Compound  Symmetry  System  lab value  Method  Result
CaSnCl4  P4/nmm  at 2 GPa  -  rev-vdW-DF2  CBM effective mass 0.56 m_0
ReSeTe  P-6m2  -  -  PBE+D3(BJ)  theoretical density 10.05 g/cm^3; average distance from each atom to its closest neighbor 2.613 angstrom; lattice constant a 3.402 angstrom; c 12.95 angstrom; average Re-site bond length (6 nearest neighbors) 2.613 angstrom
WGeSi  I4mm  under biaxial strain of -3% in the (001) plane  -  SCAN  density of states within about 0.2 eV of the Fermi energy 0.144 states/eV per atom
TiN  -  lattice parameters set to HfN values  unstrained TiN (Fm-3m): Poisson's ratio 0.22, longitudinal speed of sound 9.4 km/s (Brillouin scattering), transverse speed of sound 5.72 km/s (Brillouin scattering); unstrained TiN (cubic, Fm-3m): C44 170 GPa; unstrained TiN (rock-salt (B1), Fm-3m): Debye temperature 636 K  PBE  elastic stiffness constant C44 130.3 GPa; Poisson's ratio from the Hill-averaged bulk and shear moduli 0.160; longitudinal wave velocity of the polycrystalline aggregate 7.411 km s⁻¹; transverse acoustic velocity vT in polycrystalline form 4.715 km s⁻¹; Debye characteristic temperature from elastic data 682.6 K
TaWSe4  P-6m2  +2% uniaxial strain along [11-20]  -  PBE+D3(BJ)  cell volume per atom 20.9 Å3/atom
B4N3Sb  Pmm2  -  -  PBE+D3(BJ)  density of states within about 0.2 eV of the Fermi energy 0.290 states/eV per atom
KScPb2Se6  Amm2  -  -  PBEsol  formation energy from the elements -0.65 eV/atom
Zr3GeO8  Amm2  -  -  HSE06  calculated smallest direct gap 4.404 eV
CuGaO2  Cmc2_1  P = 7.5 GPa  -  PBEsol  longest O bond length in the first coordination shell 2.056 angstrom; volume strain εV -4.973 %
Ti3WSi4  Pmmm  -  -  TPSS  density of states within about 0.2 eV of the Fermi energy 0.532 states/eV per atom
PtSi  Fm-3m  -  PtSi (Pnma): volume 14.79 Å³/atom (diffraction)  SevenNet-l3i5 (machine-learned potential)  cell volume per atom 16.4 Å3/atom
SnSSe  P3m1  ε_[1-100] = +2.4%, uniaxial  -  PET-MAD-S 1.6+D3(BJ) (machine-learned potential)  cell volume per atom 24.7 Å3/atom